Simulation summary

In experiments on Si0.4Ge0.6 (alloy, amorphous), the optical gap is 1.41 eV (film, hydrogenated alloy).
Task: estimate the DFT-HSE06 result for Ge$_{3}$Si$_{2}$ in R3m, no. 160 (at a pressure of 1.5 GPa).
Answer: calculated band gap 1.1 eV

Q: What does DFT-HSE06 give for Ca2Sc3GaB4O14 in R3 (on the lattice of Ca2Al3GaB4O14)?
A: The calculated band gap is 6.5 eV.

Task: estimate the B3PW91 result for As$_{3}$Be$_{4}$Cs in P4/mmm, no. 123 (-3% uniaxial deformation along [001]).
Answer: calculated band gap 1.7 eV

Task: estimate the DFT-PBEsol result for Mo$_{3}$N$_{4}$W in C2/m, no. 12 (+2% uniaxial deformation along [001]).
Answer: calculated band gap 0.0 eV

Task: estimate the RS-DDH result for Rb4HfSe4 in I-42m (+2.25% biaxial strain in the (001) plane).
Answer: calculated band gap 4.2 eV

Task: estimate the HSE12s result for CaS$_{2}$Sc in R$\bar{3}$m, no. 166.
Answer: calculated band gap 0.0 eV

Experiment gives YC2 (CaC2 type (C11a), body-centred tetragonal, I4/mmm) a band gap of 0 eV (a metal, no gap).
Task: estimate the HSE12s result for YC$_{2}$ (yttrium dicarbide) in C2/c, no. 15.
Answer: calculated band gap 0.0 eV

Task: estimate the DFT-r2SCAN result for C$_{2}$Ge$_{3}$Pb in P3m1, no. 156 (-1.5% (11$\bar{2}$0) biaxial strain).
Answer: calculated band gap 0.0 eV

Task: estimate the HSE06+D3(BJ) result for Cu$_{2}$S$_{3}$Zr in P2$_{1}$/m, no. 11.
Answer: calculated band gap 1.4 eV

In the lab, unstrained MgTi2O5 (pseudobrookite, Cmcm) shows a band gap of 3.4 eV.
Task: estimate the DFT-HSE06 result for karrooite (magnesium dititanate) in Cmcm, no. 63 (+1.6% (010) biaxial strain).
Answer: calculated band gap 4.4 eV

Q: What does HISS give for LaIrIn2 in Cmcm?
A: The calculated band gap is 0.0 eV.

Experiment gives unstrained Cu2Si2U (I4/mmm) a band gap of 0 eV (a metal, no gap).
Task: estimate the DFT-PBEsol result for Cu$_{2}$Si$_{2}$U in P4/nmm, no. 129 (+3% (100) biaxial strain).
Answer: calculated band gap 0.0 eV

Task: estimate the DD-r2SCANH result for Cl$_{3}$CuSn in Pm, no. 6.
Answer: calculated band gap 3.9 eV

Task: estimate the DFT-PBEsol result for Li$_{2}$Na$_{2}$O$_{4}$Rh in C2/m, no. 12.
Answer: calculated band gap 0.0 eV

Q: What does LC-ωPBE give for As$_{2}$Ba$_{3}$Be$_{3}$H$_{3}$P in R3, no. 146 (+2.4% (10$\bar{1}$0) biaxial strain)?
A: The calculated band gap is 6.3 eV.

Q: What does DFT-HSE06 give for CaSr$_{5}$ in P4/mmm, no. 123?
A: The calculated band gap is 0.0 eV.

Task: estimate the WC result for BaCO$_{3}$ (barium carbonate) in R32, no. 155.
Answer: calculated band gap 4.3 eV

Q: What does DFT-HSE06 give for Si$_{2}$Sn in Pmna, no. 53 (under uniaxial strain of +3% in the [010] direction, other dimensions fixed)?
A: The calculated band gap is 0.0 eV.

Q: What does r2SCAN+rVV10 give for Ga$_{2}$Ir$_{3}$Sr in P6/mmm, no. 191?
A: The calculated band gap is 0.0 eV.

Q: What does DFT-PBEsol give for CoGe$_{2}$V in P4/nmm, no. 129 (-1% (001) biaxial strain)?
A: The calculated band gap is 0.0 eV.

Q: What does WC give for PtZn7 in Fm-3m (+1.5% biaxial strain in the (110) plane)?
A: The calculated band gap is 0.0 eV.

Task: estimate the rVV10 result for laitakarite (Bi$_{4}$Se$_{3}$) (-2.4% uniaxial deformation along [0001]).
Answer: calculated band gap 0.0 eV

Task: estimate the AM05 result for hexagonal cupric sulfide.
Answer: calculated band gap 0.0 eV

Task: estimate the DFT-HSE06 result for Cr$_{2}$NbSSe$_{5}$ in Cm, no. 8 (+1% uniaxial deformation along [010]).
Answer: calculated band gap 0.0 eV

When MgSiP2 (I-42d) is measured, the band gap is 2.34 eV (chalcopyrite, UV-vis-NIR transmittance).
Q: What does B1WC give for chalcopyrite magnesium silicon diphosphide in I$\bar{4}$2d, no. 122?
A: The calculated band gap is 2.0 eV.

Task: estimate the DFT-PBEsol result for Ag$_{4}$In$_{3}$Sn$_{3}$ in P2/c, no. 13 (lattice fixed to that of Ni$_{4}$In$_{3}$Sn$_{3}$).
Answer: calculated band gap 0.0 eV

Task: estimate the SCAN+rVV10 result for C$_{6}$H$_{14}$Cl$_{4}$CoN$_{2}$ in P2$_{1}$/c, no. 14.
Answer: calculated band gap 2.5 eV

When CH4N2O (P-421m) at ambient pressure is measured, the optical gap is 6.18 eV (optical data).
Q: What does HISS give for urea (CH$_{4}$N$_{2}$O) (at a pressure of 4 GPa)?
A: The calculated band gap is 7.7 eV.

Task: estimate the DFT-HSE06 result for AuLa$_{2}$Ni$_{2}$ in Cmmm, no. 65.
Answer: calculated band gap 0.0 eV

Task: estimate the DFT-HSE06 result for Br$_{2}$HfI$_{4}$In$_{2}$ in C2/m, no. 12 ((100)-plane biaxial strain: +3%, cell clamped out of plane).
Answer: calculated band gap 2.9 eV

Q: What does BEEF-vdW give for Se$_{8}$SnTa$_{2}$V in P3m1, no. 156 (-3% uniaxial deformation along [11$\bar{2}$0])?
A: The calculated band gap is 0.0 eV.

Task: estimate the MS-PBEl result for SnMg3O4 in R-3m.
Answer: calculated band gap 0.5 eV